Computed values

SnAlNb6 (Pm-3) | r2SCAN (remark: the magnetic order is undecided) | largest local moment 0.11 Bohr magnetons | magnetization 0.11 T | abs((N_↑ − N_↓)/(N_↑ + N_↓)) at EF 6 % | energy change from FM to the most stable non-FM ordering 1 meV per magnetic atom
Gd2CaTe4 (I-42d) | r2SCAN | largest local moment 7.04 Bohr magnetons | magnetization 0.00 T | energy change from FM to the most stable non-FM ordering -4 meV per magnetic atom
CuAl2-type Fe2B | r2SCAN | largest local moment 2.45 Bohr magnetons | magnetization 1.97 T | abs((N_↑ − N_↓)/(N_↑ + N_↓)) at EF 58 % | energy change from FM to the most stable non-FM ordering 164 meV per magnetic atom; vs measured: ordered moment 1.9 μB (tetragonal CuAl2-type, for Fe), saturation magnetisation 1.51 T (293 K)
Mn2BaO4 (P2_1/c) | r2SCAN+U | largest local moment 3.23 Bohr magnetons | magnetization 0.00 T | energy change from FM to the most stable non-FM ordering -79 meV per magnetic atom
Re2Y5O12 (C2/m) | r2SCAN (remark: the magnetic order is undecided) | largest local moment 0.47 Bohr magnetons | magnetization 0.00 T | energy change from FM to the most stable non-FM ordering 0.0 meV per magnetic atom
Fe2Y2Si2C (C2/m) | r2SCAN | largest local moment 1.49 Bohr magnetons | magnetization 0.00 T | abs((N_↑ − N_↓)/(N_↑ + N_↓)) at EF 0.00 % | energy change from FM to the most stable non-FM ordering -51 meV per magnetic atom
Co3B2O6 kotoite | HSE06 (remark: the magnetic order is undecided) | largest local moment 2.63 Bohr magnetons | magnetization 0.33 T | energy change from FM to the most stable non-FM ordering -7 meV per magnetic atom
Ir2Ba3O9 (R-3c) | r2SCAN | largest local moment 0.95 Bohr magnetons | magnetization 0.00 T | energy change from FM to the most stable non-FM ordering -80 meV per magnetic atom
D03 Fe3Ge | r2SCAN | largest local moment 2.71 Bohr magnetons | magnetization 1.76 T | abs((N_↑ − N_↓)/(N_↑ + N_↓)) at EF 47 % | energy change from FM to the most stable non-FM ordering 96 meV per magnetic atom; vs measured: saturation moment per atom 1.323 μB (saturation magnetisation); Fe3Ge (Pm-3m): ordered moment 2.2 μB (for Fe, magnetization and Mossbauer spectroscopy)
GaFeMn (P3m1) | r2SCAN | largest local moment 3.48 Bohr magnetons | magnetization 1.75 T | abs((N_↑ − N_↓)/(N_↑ + N_↓)) at EF 53 % | energy change from FM to the most stable non-FM ordering 40 meV per magnetic atom
Cu8Fe2O21P4 (C2) | r2SCAN+U | largest local moment 4.01 Bohr magnetons | magnetization 0.00 T | energy change from FM to the most stable non-FM ordering -38 meV per magnetic atom
thortveitite-type V2Mn2O7 | r2SCAN+U | largest local moment 4.14 Bohr magnetons | magnetization 0.83 T | energy change from FM to the most stable non-FM ordering 1 meV per magnetic atom; vs measured: V2Mn2O7 (alpha, triclinic, P-1): ordered moment 5.19 μB (single crystal, for Mn, 4 K, single-crystal neutron diffraction refinement)
Na2VO3 (C2/c) | r2SCAN (remark: the magnetic order is undecided) | largest local moment 0.81 Bohr magnetons | magnetization 0.18 T | energy change from FM to the most stable non-FM ordering 0.0 meV per magnetic atom
La4GeP2 (Cmcm) | r2SCAN+rVV10 (remark: the magnetic order is undecided) | largest local moment 0.09 Bohr magnetons | magnetization 0.04 T | abs((N_↑ − N_↓)/(N_↑ + N_↓)) at EF 12 %
NbNiO4 (I4_1md) | r2SCAN | largest local moment 0.95 Bohr magnetons | magnetization 0.18 T | energy change from FM to the most stable non-FM ordering 22 meV per magnetic atom
MnV6Ge (Pm-3) | r2SCAN | largest local moment 2.31 Bohr magnetons | magnetization 0.01 T | abs((N_↑ − N_↓)/(N_↑ + N_↓)) at EF 2 % | energy change from FM to the most stable non-FM ordering 85 meV per magnetic atom
Gd2CI (P6_3/mmc) | r2SCAN | largest local moment 7.06 Bohr magnetons | magnetization 1.83 T | abs((N_↑ − N_↓)/(N_↑ + N_↓)) at EF 31 % | energy change from FM to the most stable non-FM ordering 13 meV per magnetic atom
Co2SrAs2 (I4/mmm) | r2SCAN | largest local moment 1.07 Bohr magnetons | magnetization 0.00 T | abs((N_↑ − N_↓)/(N_↑ + N_↓)) at EF 0.00 % | energy change from FM to the most stable non-FM ordering -5 meV per magnetic atom
MnTb2C4 (Ibam) | r2SCAN (remark: 4f moments left out) | largest local moment 2.53 Bohr magnetons | magnetization 0.00 T | abs((N_↑ − N_↓)/(N_↑ + N_↓)) at EF 0.00 % | energy change from FM to the most stable non-FM ordering -125 meV per magnetic atom
ScBa2O4 (I4/mmm) | r2SCAN | largest local moment 0.29 Bohr magnetons | magnetization 0.10 T | energy change from FM to the most stable non-FM ordering 5 meV per magnetic atom
GdTiSbO6 (P312) | r2SCAN (remark: the magnetic order is undecided) | largest local moment 6.88 Bohr magnetons | magnetization 0.71 T | energy change from FM to the most stable non-FM ordering 0.0 meV per magnetic atom
NiAg3F6 (P2_1/c) | r2SCAN+U | largest local moment 1.68 Bohr magnetons | magnetization 0.09 T | energy change from FM to the most stable non-FM ordering 2 meV per magnetic atom
FeMn3Ge2 (Ibam) | r2SCAN | largest local moment 3.72 Bohr magnetons | magnetization 0.00 T | abs((N_↑ − N_↓)/(N_↑ + N_↓)) at EF 0.00 % | energy change from FM to the most stable non-FM ordering -18 meV per magnetic atom
RbVH2P2O6 (Cmc2_1) | r2SCAN+U (remark: the magnetic order is undecided) | largest local moment 1.57 Bohr magnetons | magnetization 0.15 T | energy change from FM to the most stable non-FM ordering -1 meV per magnetic atom